{"compound": "Mg₂PbS₃", "space_group": "No. 164", "system": "+2% (0001) biaxial strain", "method": "PBEsol", "volume [Å^3/atom]": 21}
{"compound": "Pb₂ScNbO₆", "space_group": "No. 123", "method": "BEEF-vdW", "volume [Å^3/atom]": 14}
{"compound": "LiScNiPb", "space_group": "No. 216", "method": "mBEEF", "volume [Å^3/atom]": 16}
{"compound": "Ba₂CaSrTaNbO₉", "space_group": "No. 156", "method": "r2SCAN", "volume [Å^3/atom]": 15}
{"compound": "Sn₂Sc₂Te₅", "space_group": "No. 164", "method": "rev-vdW-DF2", "volume [Å^3/atom]": 31}
{"compound": "B₃PAsSb", "space_group": "No. 156", "system": "-1.5% (0001) biaxial strain", "method": "r2SCAN", "volume [Å^3/atom]": 14}
{"compound": "MgGeN2", "space_group": "I-42d", "system": "at 6 GPa", "method": "r2SCAN", "volume [Å^3/atom]": 11}
{"compound": "SrAl2GaSi", "space_group": "I4mm", "method": "r2SCAN", "volume [Å^3/atom]": 21}
{"compound": "TaCo₂Al", "space_group": "No. 225", "method": "MACE-MPA-0 (machine-learned potential)", "volume [Å^3/atom]": 13}
{"compound": "In₂ZrF₆", "space_group": "No. 164", "method": "LDA", "volume [Å^3/atom]": 16}
{"compound": "Ga3NAs2", "space_group": "P3m1", "system": "-1.2% biaxial strain in the (10-10) plane", "method": "MACE-MPA-0 (machine-learned potential)", "volume [Å^3/atom]": 19}
{"compound": "ordered MgAl₁.₅In₀.₅O₄", "space_group": "No. 8", "method": "r2SCAN", "volume [Å^3/atom]": 9}
{"compound": "CaZn3Se4", "space_group": "Pm", "method": "r2SCAN", "volume [Å^3/atom]": 26}
{"compound": "CaPdAuGa₂", "space_group": "No. 119", "method": "LDA", "volume [Å^3/atom]": 19}
{"compound": "W2RuPt", "space_group": "I4/mmm", "method": "HSE06", "volume [Å^3/atom]": 15}
{"compound": "V₂CN", "space_group": "No. 156", "method": "r2SCAN", "volume [Å^3/atom]": 9}
{"compound": "wurtzite ZnO", "space_group": "P63mc", "system": "-0.75% biaxial strain in the (10-10) plane", "measured": "unstrained ZnO (P63mc): volume = 11.80 Å³/atom (diffraction)", "method": "r2SCAN", "volume [Å^3/atom]": 12}
{"compound": "ordered InTa₀.₅Nb₀.₅O₄", "space_group": "No. 3", "method": "PBEsol", "volume [Å^3/atom]": 12}
{"compound": "BaPtSn", "space_group": "P-6m2", "method": "PBEsol", "volume [Å^3/atom]": 29}
{"compound": "PtZn3", "space_group": "P63/mmc", "method": "PET-MAD-S 1.6 (machine-learned potential)", "volume [Å^3/atom]": 14}
{"compound": "ZrNi₆Al", "space_group": "No. 123", "system": "+1.5% (110) biaxial strain", "method": "EAM (force field)", "volume [Å^3/atom]": 13}
{"compound": "BaCaZn", "space_group": "No. 123", "method": "PBEsol", "volume [Å^3/atom]": 34}
{"compound": "K₃ScCl₆", "space_group": "No. 148", "system": "under uniaxial strain of +2.4% in the [0001] direction", "method": "PBEsol", "volume [Å^3/atom]": 30}
{"compound": "InGa6P7", "space_group": "R3m", "system": "+2% biaxial strain in the (0001) plane", "method": "MACE-MPA-0 (machine-learned potential)", "volume [Å^3/atom]": 22}
{"compound": "Cd4ZnHgSe6", "space_group": "Cm", "method": "r2SCAN+rVV10", "volume [Å^3/atom]": 27}
{"compound": "ordered BaSr₀.₅Ca₃.₅Cd", "space_group": "No. 107", "method": "HSEsol+SOC", "volume [Å^3/atom]": 41}
{"compound": "KCdSb", "space_group": "P63/mmc", "method": "PET-OMAD-S+D3(BJ) (machine-learned potential)", "volume [Å^3/atom]": 31}
{"compound": "ordered Ga₀.₅Al₀.₅P", "space_group": "No. 156", "system": "under uniaxial strain of +3% in the [112̄0] direction", "method": "PBEsol", "volume [Å^3/atom]": 21}
{"compound": "In₂Al₄N₃As₃", "space_group": "No. 156", "method": "PBEsol", "volume [Å^3/atom]": 18}
{"compound": "Sr₂YScPt₄Zn₂", "space_group": "No. 21", "method": "r2SCAN", "volume [Å^3/atom]": 22}
{"compound": "Na₂CdSiSe₄", "space_group": "No. 82", "method": "r2SCAN", "volume [Å^3/atom]": 28}
{"compound": "Hf2Ti2Ru", "space_group": "R-3m", "method": "PBEsol", "volume [Å^3/atom]": 18}